First-principles data

Task: estimate the HSE06 result for CdHg3Se2STe in Cm.
Answer: theoretical lowest direct band-gap energy E_dir 0.258 eV

Q: What does r²SCAN give for ZnGa4P4S in R3m (under biaxial strain of +0.5% in the (11-20) plane)?
A: The (11-20) out-of-plane strain is -0.263 %.

Q: What does HLE17 give for Mg2HfO4 in Fd-3m (at 12 GPa)?
A: The theoretical VBM–CBM gap is 6.1 eV.

Q: What does r²SCAN give for β-molybdenum digermanide ([001] axis strained uniaxially by +1.6%)?
A: The electronic density of states near the Fermi level (within about 0.2 eV) is 0.193 states/eV per atom, the average v_F is 4.128 10⁵ m/s, the strain energy per atom is 4.045 meV/atom and the uniaxial stress (tension positive) is 5.016 GPa.

Task: estimate the GW (G₀W₀@PBEsol) result for TlCdAsCl6 in P312.
Answer: theoretical lowest direct band-gap energy E_dir 4.620 eV

Q: What does r²SCAN give for TiZrMo2Si2 in I4mm (remark: without LO-TO splitting)?
A: The highest optical phonon frequency at Γ is 391 cm⁻¹.

Task: estimate the GAM result for omega-phase zirconium (remark: without LO-TO splitting).
Answer: highest optical phonon frequency at Γ 158 cm⁻¹

Task: estimate the HSEsol result for Ta4ZnGeC2 in P-6m2 (in the unit cell of V4ZnGeC2).
Answer: electronic density of states near the Fermi level (within about 0.2 eV) 0.360 states/eV per atom

Q: What does HSE06 give for Ba2Cu2CoO2S2 in I4/mmm (under an applied pressure of 12 GPa)?
A: The maximum site-projected spin moment is 2.399 μB.
In experiments on Ba2Cu2CoO2S2 (I4/mmm) at ambient pressure, the ordered moment is 4.45 μB (for Co, powder neutron diffraction).

Q: What does rVV10 give for InAlSe2Te in Cm (under biaxial strain of -1.6% in the (001) plane)?
A: The electronic density of states near the Fermi level (within about 0.2 eV) is 0.140 states/eV per atom, the strain energy per atom is 4.390 meV/atom and the average in-plane stress (σ_xx + σ_yy)/2 (tensile > 0) is -1.631 GPa.

Task: estimate the PBEsol result for TiNbGe in P-62m.
Answer: elastic stiffness coefficient c33 245.5 GPa, elastic stiffness coefficient c44 103.1 GPa, ν_VRH 0.290, aggregate compressional wave velocity V_P 6.236 km/s, isotropic aggregate V_S 3.393 km/s and θ_D from the mean sound velocity 446.4 K

Q: What does HISS give for HfPd2Si in P63/mmc?
A: The theoretical VBM–CBM gap is 0.0 eV.

Task: estimate the rSCAN result for Ge2SSeTe2 in Pm (remark: doubtful: it includes the strain energy of another functional's geometry).
Answer: enthalpy of formation -0.1 eV per atom

Task: estimate the MS-PBEl result for YMnPb in P63/mmc (in the unit cell of ScMnPb).
Answer: net spin moment 1.1 Bohr magnetons per atom

Q: What does TASK give for AlPSiS in P3m1?
A: The hole effective mass m_h* harmonically averaged over directions is 0.649 m_e.

Q: What does vdW-DF3-opt2 give for Na2LaScSeS3 in Pm (under biaxial strain of -1% in the (010) plane)?
A: The theoretical VBM–CBM gap is 1.8 eV.